Simulation summary

Formula & Symmetry & Case & Functional & Result & measured \\
\hline
BiSO3F & P2_1/m, monoclinic & - & PBEsol & static permittivity 19 & - \\
CO2 & R-3m, rhombohedral & under an applied pressure of 1.5 GPa & MACE-MPA-0+D3(BJ) (machine-learned potential) & volume 15 Å³/atom & CO2 (Pa-3) at ambient pressure: volume 14.82 Å³/atom (150 K, diffraction) \\
Bi2Sb2SSeTe4 & Cm, monoclinic & - & rVV10 & bulk modulus 37 GPa & - \\
V2ScLaO8 & I-4m2, tetragonal & - & r2SCAN & density 4.241 g/cm³; mean distance to the nearest neighbour 1.815 Å; lattice constant a 7.164 Å; lattice constant c 6.313 Å; mean distance from La to its 8 nearest neighbours 2.450 Å; mean distance from Sc to its 8 nearest neighbours 2.313 Å & - \\